First-principles data

compound & space group & case & functional & result & measured \\
\hline
S6Sn2V & C2/m & ultrathin sheet, 2-layer-thick film & PBE+D3(BJ) & cleaving energy 0.36 J/m² & - \\
B2 ScAg & Pm-3m & - & r²SCAN & unit-cell edge length a 3.419 Å & a = 3.412 Å (experimental lattice constant quoted from earlier work) \\